{"formula": "zirconium niobium carbide Zr₅NbC₅", "sg": "C2/m", "case": "Na on the Zr site (site 1 of 3), substituted fraction x = 1/15", "xc": "r²SCAN+D3(BJ)-ATM", "density of states within about 0.4 eV of the Fermi energy [states/eV per atom]": 0.294}
{"formula": "cesium strontium manganese bromide Cs₂SrMnBr₆", "sg": "P3̄m1", "case": "neutral Br self-interstitial, cell size N_atoms = 30", "xc": "r²SCAN+rVV10", "total magnetic moment per cell [Bohr magnetons]": 14, "largest atomic spin magnetic moment [Bohr magnetons]": 4.559}
{"formula": "barium selenide BaSe₃", "sg": "P2₁2₁2", "case": "P on the Se site (site 2 of 3), substituted fraction x = 1/24", "xc": "HSE", "theoretical widest DOS gap near the Fermi level EF [eV]": 1.107, "theoretical energy separation between the highest filled and lowest empty states [eV]": 0.000, "lab value": "undoped BaSe3 (P-421m): band gap = 1.6 eV (powder, optical absorption edge)"}
{"formula": "MoGe5N8", "sg": "Pmna", "case": "far pair", "xc": "HSE", "theoretical energy separation between the highest filled and lowest empty states [eV]": 0.726, "total magnetic moment per cell [Bohr magnetons]": 4, "largest atomic spin magnetic moment [Bohr magnetons]": 1.260}
{"formula": "intermetallic Ba₂Pt₂Al", "sg": "R3̄m", "case": "(112̄0) slab, film thickness 4.4 Å", "xc": "r²SCAN", "surface energy per unit area [J m⁻²]": 0.6}
{"formula": "beryllium cadmium selenide BeCdSe₂", "sg": "Pmc2₁", "case": "As on the Se site (site 1 of 2), substituted fraction x = 1/16", "xc": "r²SCAN", "substitutional energy [eV]": 2.4}
{"formula": "magnesium cadmium sulfide MgCdS₂", "sg": "Cm", "xc": "HSE", "remark": "doubtful: it includes the strain energy of another functional's geometry", "ΔHf [eV/atom]": -1.1}
{"formula": "intermetallic Ta₂NbW₃", "sg": "Cmmm", "case": "neutral Ta on the Nb site, 36-atom supercell, elemental reference states", "xc": "GGA-PBEsol", "formation energy [eV]": -0.1}
{"formula": "cesium indium chloride Cs₂InCl₅", "sg": "I4mm", "xc": "r²SCAN", "a-axis length [Å]": 7.717, "c lattice constant [Å]": 9.783, "mass per unit volume [g/cm^3]": 3.180, "mean distance to the closest neighbouring atom [Å]": 2.746, "average distance between each Cl atom and its closest neighbour [Å]": 2.467}
{"formula": "Co2NiCuAl4", "sg": "Amm2", "case": "neutral Al vacancy (site 2 of 2), 32-atom cell, from the pure elements", "xc": "r²SCAN", "formation energy [eV]": 2.8}
{"formula": "Pt5Ni4Cu", "sg": "P4/mmm", "case": "(110) surface, 5.7 Å film", "xc": "r²SCAN", "theoretical bandgap [eV]": 0.0}
{"formula": "NbOBr3", "sg": "P-421m", "case": "Se substituting for Br (1-fold site), 1 in 24", "xc": "GGA-PBEsol", "total magnetic moment per cell [Bohr magnetons]": 1, "largest atomic spin magnetic moment [Bohr magnetons]": 0.914}